First-principles data

Formula; Space group; System; Functional; Remark; Result; experimental value
La2Ni4AlSi3; P-4m2, #115; -; PBEsol; -; ΔEf -0.78 eV atom⁻¹; -
Ti2WCo6Ni3; R3m, #160; -; HSE06; -; density of electronic states g(E) within roughly 0.4 eV on either side of the Fermi level 0.459 states/eV per atom; -
C7H6N4Te3; P-1, #2; -; HSE06+D3; doubtful: two programs disagree under rVV10; hole effective mass (harmonic mean over directions) 1.604 mₑ; -
SeO2; P42/mbc, #135; shear strain of +6.75% between the [110] and [001] directions; HSE06+D3(BJ); -; theoretical bandgap 5.00 eV; -
Cr4Al; I4/m; -; PBEsol; without LO-TO splitting; highest Γ-point phonon frequency 404 cm-1; -
C5FeO5; C2/c, #15; -; r2SCAN+rVV10; -; volume 14.7 Å3/atom; volume 16.01 Å³/atom (diffraction)
MgCdZn2Te4; P3m1; -; HSE06; -; CBM effective mass 0.13 mₑ; -
Mg2Y3Sn; P-3m1, #164; -1.2% isotropic strain within the (0001) plane; SevenNet-0 (machine-learned potential); -; volume 27.0 Å3/atom; -
SrAgSb; P-6m2, #187; -; PBEsol; -; ΔEf -0.74 eV atom⁻¹; -
Cr5B3; I4/mcm, #140; +0.75% isotropic strain within the (001) plane; optB86b-vdW; -; density of electronic states g(E) within roughly 0.4 eV on either side of the Fermi level 0.835 states/eV per atom; -
ZrSiS; P4/nmm, #129; -1% isotropic strain within the (110) plane; r2SCAN; -; theoretical bandgap 0.00 eV; unstrained ZrSiS (tetragonal layered, P4/nmm): band gap 0 eV (metallic, no gap)
Lu2ZnGe2; Immm, #71; -; MACE-MPA-0 (machine-learned potential); -; "G_VRH 49.80 GPa; VRH-averaged elastic modulus E 124.9 GPa; Poisson's ratio from the Hill-averaged bulk and shear moduli 0.254; longitudinal acoustic velocity (polycrystalline average) 4.043 km/s; polycrystalline shear wave velocity 2.323 km/s; Debye temperature from elastic constants 282.1 K"; -
WNiP; P-62m, #189; -1.2% strain applied along the [0001] axis; PBEsol+DMFT; -; "largest screened d-shell local moment in the paramagnetic phase 0.037 μB; maximum equal-time d-shell moment 0.989 μB; quasiparticle mass renormalisation 1.081"; -
MgPt2Ga; Fm-3m, #225; -; RPA@r2SCAN; -; ΔEf -0.73 eV atom⁻¹; -
Ni7GeAs2; I4/mmm; -; r2SCAN; -; density of electronic states g(E) within roughly 0.2 eV on either side of the Fermi level 0.439 states/eV per atom; -
Ti4NbW3Cu4; Pmm2, #25; -; HSE06; -; density of electronic states g(E) within roughly 0.4 eV on either side of the Fermi level 0.515 states/eV per atom; -